Computed values

Task: estimate the LDA result for α-cristobalite SiO2 (space group P41212).
Answer: enthalpy of formation -3.14 eV atom⁻¹
In experiments on it, the formation enthalpy is -908.3 kJ/mol (298 K).

Q: What does PBE+D3(BJ) give for As2Br2ScV (space group Pm, monoclinic)?
A: The enthalpy of formation is -0.76 eV atom⁻¹.

Q: What does r2SCAN+rVV10 give for ZrWMo2Se2Te6 (space group Pm) (remark: doubtful: it includes the strain energy of another functional's geometry)?
A: The enthalpy of formation is -0.44 eV atom⁻¹.

Task: estimate the PET-OMAD-S (machine-learned potential) result for Cs3KNa4Se4 (space group P-43m, cubic).
Answer: enthalpy of formation -0.94 eV atom⁻¹